| Formula | Space group | Case | Functional | Calculated band gap [eV] | expt. |
|---|---|---|---|---|---|
| TaTi₃V₆W₂ intermetallic | R3m, #160 | - | DFT (r2SCAN) | 0.00 | - |
| Sc₃Au₂Zn₂In₂ intermetallic | Cm, #8 | with the lattice vectors of Sc₃Au₂Al₂Zn₂ | hybrid DFT (HSE06) | 0.00 | - |
| EuCu₂Si₂ (europium copper silicide) | I4/mmm, #139 | pressurized to 16 GPa | PBEsol+U | 0.00 | - |
| Na2Mn3Cl8 | R-3m | spins 120° order | hybrid DFT (HSE06) | 5.22 | - |
| Ca₄RuO₆ (calcium ruthenium oxide) | R3̄c, #167 | uniaxial strain ε = -1.6% along [0001] | hybrid DFT (HSE06) | 1.54 | - |
| CdSnO3 | R-3c | -2% biaxial strain in the (0001) plane | PBEsol+D3(BJ) | 0.93 | unstrained CdSnO3 (Pnma): band gap 3.0 eV (powder) |
| MgCdZn₄O₆ (magnesium cadmium zinc oxide) | P3, #143 | +1.5% (0001) biaxial strain | GW (G0W0@r2SCAN) | 2.52 | - |
| Ge2 La1 Pt1 Si1 | I4mm, #107 | - | hybrid DFT (HSE06) | 0.00 | - |